Computed values

We ran LDA on PbCdSe2 (Pmmn) and found that its shear modulus (Hill average) is 19.04 GPa, its Young's modulus (Hill average) is 49.76 GPa and its Poisson's ratio (Hill average) is 0.307.

When Cd4GeSiO8 (P2/m) (on the lattice of Cd4SnSiO8) is calculated with GGA-PBEsol (remark: doubtful), the hole mass (harmonic mean over directions) is 4.582 m_e.

When V2MoO8 (Cmm2) (+2% biaxial strain in the (010) plane) is calculated with GW (G₀W₀@r2SCAN), the computed band gap is 2.1 eV.

When Co6SiSb (P4/mmm) is calculated with r²SCAN, the net magnetic moment is 0.7 μB/atom.

We ran rev-vdW-DF2 on Li2MoTe4 (I-42m) and found that its elastic constant C44 is 4.58 GPa and its Poisson's ratio (Hill average) is 0.311.

When Cu2SiTe3 (Imm2) (at 2 GPa) is calculated with mBEEF, the density of states within about 0.2 eV of the Fermi level is 0.103 states/eV per atom.

We ran GGA-PBEsol on CHN5O3 (Cc) (remark: doubtful: it includes the strain energy of another functional's geometry) and found that its formation energy is 0.0 eV/atom.

We ran SevenNet-0 (machine-learned potential) on CePtSi (P63/mmc) and found that its lowest optical phonon at the zone centre (negative if imaginary) is 41.60 cm⁻¹.

When Sr2Cr2O5 (Pmmm) is calculated with PET-OMat-S (machine-learned potential) (remark: without LO-TO splitting), the highest zone-center phonon frequency is 725 cm-1.

We ran mBJ on A-type yttria (P-3m1) (-3.6% uniaxial strain along [1-100]) and found that its mean electron effective mass is 0.92 m_e.

We ran HSE on CrB-type manganese monoboride (+3% biaxial strain in the (001) plane, other dimensions held) and found that its net magnetic moment is 1.4 μB/atom. As measured, unstrained MnB (Cmcm) has a saturation moment per atom of 0.77 μB (10 K, vibrating-sample magnetometry).

We ran r²SCAN on Pb3MgSnSe5 (R-3m) (R-3m order with 33% unlike pairs) and found that its volume is 27 Å³/atom.

When Ni3Cu3Ga2 (Pmmm) is calculated with HSE (remark: doubtful), the density of states within about 0.2 eV of the Fermi level is 0.200 states/eV per atom.

We ran r²SCAN on Cd8Al (I4/mmm) and found that its lowest optical phonon at the zone centre (negative if imaginary) is 45.03 cm⁻¹.

We ran r²SCAN on AgSn (P63/mmc) and found that its formation energy is 0.1 eV/atom.

When Ta2MoWSi2C6 (Cm) (-1.2% biaxial strain in the (001) plane) is calculated with vdW-DF3-opt2, the density of states within about 0.4 eV of the Fermi level is 0.422 states/eV per atom.

We ran optPBE-vdW on Ge2Bi2S5 (P-3m1) and found that its volume is 24 Å³/atom.

We ran LDA on ZrPdNiAl (P-6m2) and found that its density of states within about 0.2 eV of the Fermi level is 0.678 states/eV per atom.

We ran TPSSh on BeZn2SeTe2 (P3m1) and found that its volume is 25 Å³/atom.

We ran r2SCAN+D3(BJ) on PdO2F5 (P1) (-1.2% uniaxial strain along [001]) and found that its longest distance from F to its first shell of neighbours is 2.117 Å and its mean transverse strain is 0.441 %.

When ZrCoGe (Pnma) (-1% uniaxial strain along [010]) is calculated with HISS, the density of states within about 0.4 eV of the Fermi level is 0.454 states/eV per atom.

We ran N12 on Pd4In3Sn3 (P2/c) and found that its density of states within about 0.4 eV of the Fermi level is 0.391 states/eV per atom.

When Hf3ZrPd4Ge4 (Cm) (+0.5% uniaxial strain along [100]) is calculated with GGA-PBEsol, the volume is 17 Å³/atom.

When Zr6FeBi2 (P-62m) is calculated with GGA-PBEsol (remark: without LO-TO splitting), the highest zone-center phonon frequency is 210 cm-1.

We ran mBEEF on Mg12Ag2AlGa (Cmmm) (+1% biaxial strain in the (001) plane) and found that its density of states within about 0.4 eV of the Fermi level is 0.370 states/eV per atom.

When BaGe3Te4 (Pm) (+0.75% biaxial strain in the (100) plane) is calculated with GGA-PBEsol, the computed smallest direct gap is 0.638 eV.

We ran vdW-DF-cx on YMoN2 (R-3m) (remark: doubtful: it includes the strain energy of another functional's geometry) and found that its formation energy is -1.4 eV/atom.

When LaYLu2O6 (P4/mmm) is calculated with mBEEF, the volume is 15 Å³/atom.

We ran AM05 on Y2FeC (Immm) (spins alternating (001) planes) and found that its volume is 20 Å³/atom.

We ran r²SCAN on TaW2Al6 (C222) and found that its reflectance at 589 nm is 49.09 %, its refractive index at 589 nm is 2.692, its extinction coefficient at 589 nm is 2.743, its refractive index at 193 nm is 2.248 and its extinction coefficient at 193 nm is 3.207.

We ran SCAN on MgHgS2 (P3m1) (at 2 GPa) and found that its hole mass (harmonic mean over directions) is 0.380 m_e.

We ran HSE06+D3 on ScBi3Sb2Se9 (P3m1) and found that its computed smallest direct gap is 0.676 eV.